First-principles data

1. In2GaAlSb4 [R3m]: DFT-PBE unit-cell edge length a 4.551 angstrom, cell length c 44.54 angstrom, mass per unit volume 5.073 g/cc, avg. NN distance rNN 2.752 angstrom, shortest interatomic contact 2.692 angstrom
2. In₃GaAl₂Sb₆ [No. 8], neutral Sb monovacancy (V_Sb) (site 6 of 6), 36 atoms per supercell, pure elements as reference: RPBE (remark: doubtful: it includes the strain energy of another functional's geometry) E_form 2.1 eV
3. Fe₇Co₄Ni₃ [No. 123], Mn-on-Fe substitution (Mn_Fe) (site 1 of 4), with 7.14% manganese: DFT-PBE density of states within about 0.4 eV of the Fermi energy 0.930 states/eV per atom, DOS spin polarization near EF -62.76 %, cell spin magnetic moment 57.55 μ_B, maximum spin magnetic moment on a single atom 3.167 μ_B
4. Na₂HgSn [No. 216], (110) slab, 7.6-Å-thick slab: PET-MAD-S 1.6 (machine-learned potential) surface energy 0.4 J m-2
5. HfZrCN [No. 160], Se-on-N substitution (Se_N), 1 of 7 replaced: vdW-DF-cx density of states within about 0.4 eV of the Fermi energy 0.259 states/eV per atom
6. lead(II) fluoride, (001)-oriented film, approx. thickness 8 Å, Sr instead of the outermost Pb: DFT-PBEsol distance between the outermost atomic planes 6.077 angstrom
7. As2Se3 [C2/m], sheet, 2 layers: PBE+D3(BJ) valence band maximum below the vacuum level 5.1 eV
8. CrSBr [Pmmn]: PBE+rVV10L+U maximum spin magnetic moment on a single atom 3.094 μ_B; vs measured: ordered moment 3.09 μB (for Cr, at 1.8 K, by neutron diffraction, on a powder)